Benchmark for thortveitite (Sc2Si2O7) (C2/m)

Density: calculated: derived from the RPA on the volume (on r2SCAN's orbitals) 3.38 g/cm³; r2SCAN+U 3.39 g/cm³; r²SCAN 3.39 g/cm³; r2SCAN+rVV10 3.41 g/cm³; HSE 3.39 g/cm³; PBE0 3.39 g/cm³; GGA-PBEsol 3.387 g/cm³; r2SCAN0 3.43 g/cm³; GGA-PBE 3.304 g/cm³; LDA 3.471 g/cm³ | experiment: 3.3 g/cm³ (thortveitite)
Volume: calculated: r²SCAN 11.5 Å³/atom; the RPA on the volume (on r2SCAN's orbitals) 11.53 Å³/atom; GGA-PBEsol 11.5 Å³/atom; mBEEF 11.7 Å³/atom; PBE0 11.48 Å³/atom; MACE-MPA-0+D3(BJ) (machine-learned potential) 11.66 Å³/atom; PBE+U 11.79 Å³/atom; r2SCAN+rVV10 11.43 Å³/atom; LDA 11.2 Å³/atom; GGA-PBE 11.79 Å³/atom; AFQMC on the volume (with the RPA's size correction) 11.48 Å³/atom; CHGNet 0.3.0 (machine-learned potential) 11.82 Å³/atom; r2SCAN+U 11.5 Å³/atom; HSE 11.49 Å³/atom | experiment: 11.47 Å³/atom (diffraction)
Lattice thermal conductivity at 300 K: calculated: Boltzmann equation in the hybrid HSE06, by the Boltzmann equation in HSE06 10.49 W/(m K); PET-MAD-S 1.6 (machine-learned potential) 9.71 W/(m K); Boltzmann equation in r2SCAN 9.91 W/(m K); Boltzmann equation in PET-OMat, on a structure that the potential relaxed and DFT didn't, by the Boltzmann equation in a learned potential 8.15 W/(m K); PET-MAD-S 1.6+D3(BJ) (machine-learned potential) 9.617 W/(m K); GGA-PBEsol 8.68 W/(m K); Boltzmann equation in PET-MAD, on a structure that the potential relaxed and DFT didn't, by the Boltzmann equation in a learned potential 9.75 W/(m K); r²SCAN 10.28 W/(m K) | experiment: 9.3 W/(m K) (thermal conductivity, polycrystal, 295 K, steady-state thermoreflectance)
Thermal expansion at 300 K: calculated: GGA-PBEsol 1.952 10⁻⁶/K; r²SCAN 2.6 10⁻⁶/K; PET-OMAD-S (machine-learned potential) 1.73 10⁻⁶/K; first-order quasi-harmonic phonons in HSE06 (with r2SCAN's k-mesh correction) 2.8 10⁻⁶/K; fully quasi-harmonic phonons in HSE06 (with r2SCAN's k-mesh correction) 2.8 10⁻⁶/K; r2SCAN, quasi-harmonic to first order 2.6 10⁻⁶/K | experiment: 5.4 10⁻⁶/K (polycrystal, 295 to 1523 K, dilatometry up to 1250 °C); 5.37 10⁻⁶/K (ceramic, 298 to 1723 K)
Young's modulus: calculated: r²SCAN 204 GPa; CHGNet 0.3.0 (machine-learned potential) 146.4 GPa; GGA-PBE 187 GPa; GGA-PBEsol 190 GPa; HSE 207 GPa; SevenNet-l3i5 (machine-learned potential) 182.8 GPa; r2SCAN+U 204 GPa; PET-OMAD-S (machine-learned potential) 183.3 GPa; r2SCAN+rVV10 204 GPa; rigid-ion Morse (force field) 217.7 GPa; MACE-MPA-0 (machine-learned potential) 186.1 GPa | experiment: 229 GPa (beta (type C), ceramic, 300 K, nanoindentation)